Computed values

Task: estimate the r²SCAN result for tetragonal Ca2CuAl7 in P4mm.
Answer: phonon-induced electrical resistivity parallel to the basal plane at 300 K 9.263 micro-ohm cm, c-axis electron-phonon resistivity at 300 K 90.41 micro-ohm cm, λe-ph 0.245 and mean free path of electrons at 300 K 18.18 nm

Task: estimate the PBEsol result for rhombohedral HfZrSiP in R3m (in the HfZrAsP lattice).
Answer: phonon-induced electrical resistivity parallel to the basal plane at 300 K 89.44 micro-ohm cm, c-axis electron-phonon resistivity at 300 K 72.57 micro-ohm cm, λe-ph 0.762 and mean free path of electrons at 300 K 2.127 nm

Q: What does r²SCAN give for tetragonal PtAl5 in I4/mcm?
A: The phonon-induced electrical resistivity parallel to the basal plane at 300 K is 38.18 micro-ohm cm, the c-axis electron-phonon resistivity at 300 K is 9.829 micro-ohm cm, the λe-ph is 0.287 and the mean free path of electrons at 300 K is 12.86 nm.

Q: What does r²SCAN give for hexagonal ScTiSnN in P-6m2?
A: The phonon-induced electrical resistivity parallel to the basal plane at 300 K is 19.40 micro-ohm cm, the c-axis electron-phonon resistivity at 300 K is 186.2 micro-ohm cm, the λe-ph is 0.479 and the mean free path of electrons at 300 K is 5.715 nm.

Task: estimate the r²SCAN result for MgAgInSn in P3m1.
Answer: phonon-induced electrical resistivity parallel to the basal plane at 300 K 20.27 micro-ohm cm, c-axis electron-phonon resistivity at 300 K 23.25 micro-ohm cm, λe-ph 0.567 and mean free path of electrons at 300 K 8.805 nm

Q: What does PBEsol give for trigonal GaAlNAs in P3m1 (at a pressure of 6 GPa)?
A: The phonon-induced electrical resistivity parallel to the basal plane at 300 K is 34.29 micro-ohm cm, the c-axis electron-phonon resistivity at 300 K is 45.00 micro-ohm cm, the λe-ph is 0.305 and the mean free path of electrons at 300 K is 14.15 nm.

Task: estimate the r²SCAN result for Mo2InC in P-6m2.
Answer: phonon-induced electrical resistivity parallel to the basal plane at 300 K 33.32 micro-ohm cm, c-axis electron-phonon resistivity at 300 K 69.45 micro-ohm cm, λe-ph 0.740 and mean free path of electrons at 300 K 3.092 nm

Task: estimate the r²SCAN result for V4SnB2Se in P-6m2 (on the lattice of V4SnC2Se).
Answer: phonon-induced electrical resistivity parallel to the basal plane at 300 K 24.39 micro-ohm cm, c-axis electron-phonon resistivity at 300 K 45.92 micro-ohm cm, λe-ph 0.297 and mean free path of electrons at 300 K 5.960 nm

Q: What does r²SCAN give for rhombohedral PdAu in R-3m?
A: The phonon-induced electrical resistivity parallel to the basal plane at 300 K is 4.282 micro-ohm cm, the c-axis electron-phonon resistivity at 300 K is 3.503 micro-ohm cm, the λe-ph is 0.149 and the mean free path of electrons at 300 K is 34.23 nm.
Measurements on PdAu (alloy, Fm-3m) find a resistivity of 23.53 μΩ cm (293 K, recommended value from a critical evaluation of measurements).

Task: estimate the r²SCAN result for Ta2VSi2 in P4/mbm.
Answer: phonon-induced electrical resistivity parallel to the basal plane at 300 K 43.50 micro-ohm cm, c-axis electron-phonon resistivity at 300 K 86.49 micro-ohm cm, λe-ph 0.562 and mean free path of electrons at 300 K 3.070 nm

Task: estimate the r²SCAN result for trigonal Cu2InSb2 in P-3m1.
Answer: phonon-induced electrical resistivity parallel to the basal plane at 300 K 13.41 micro-ohm cm, c-axis electron-phonon resistivity at 300 K 21.06 micro-ohm cm, λe-ph 0.490 and mean free path of electrons at 300 K 9.012 nm

Task: estimate the r²SCAN result for hafnium indium carbide MAX phase (at a pressure of 8 GPa).
Answer: phonon-induced electrical resistivity parallel to the basal plane at 300 K 8.361 micro-ohm cm, c-axis electron-phonon resistivity at 300 K 40.47 micro-ohm cm, λe-ph 0.167 and mean free path of electrons at 300 K 16.91 nm
When Hf2InC (P63/mmc) at ambient pressure is measured, the resistivity is 19 μΩ cm (300 K).